First-principles data

At the PBEsol+U level, PrCsS₂ (space group R3̄m) (remark: doubtful: the smearing may have much effect on the result) shows a highest spin magnetic moment among all atomic sites of 1.918 μ_B.
As measured, Co2Nb (Fd-3m) has a Debye temperature of 495 K (MgCu2 type, calorimetric, extrapolated to 0 K). According to r2SCAN, C15 Co₂Nb has a Voigt-Reuss-Hill Poisson ratio ν_VRH of 0.283, a longitudinal wave velocity of the polycrystalline aggregate of 6.739 km s⁻¹, a transverse wave speed c_T in a polycrystalline solid of 3.704 km s⁻¹ and an elastic Debye temperature θ_D of 531.3 K.
When HgSe (F-43m) is measured, the volume is 28.15 Å³/atom (diffraction). According to SOGGA, wurtzite HgSe (space group P63mc) has a mean atomic volume of 28.7 A^3/atom.
According to r2SCAN, ordered Hf₀.₅Ti₀.₅O₂ (space group Cmmm) has an arithmetic mean of the Voigt and Reuss shear moduli of 115.8 GPa, a Young's modulus (Voigt–Reuss–Hill average) of 298.6 GPa, a Voigt-Reuss-Hill Poisson ratio ν_VRH of 0.289, a longitudinal wave velocity of the polycrystalline aggregate of 7.449 km s⁻¹ and a transverse wave speed c_T in a polycrystalline solid of 4.057 km s⁻¹.